At the DFT-PBE level, orthorhombic Cr3C2 (space group Pnma) shows a lattice constant a of 5.480 Å, a b of 2.788 Å and a c of 11.46 Å. When Cr3C2 (Pnma) is measured, a = 5.533, b = 2.829, c = 11.472 Å (diffraction, on the paper's own axes).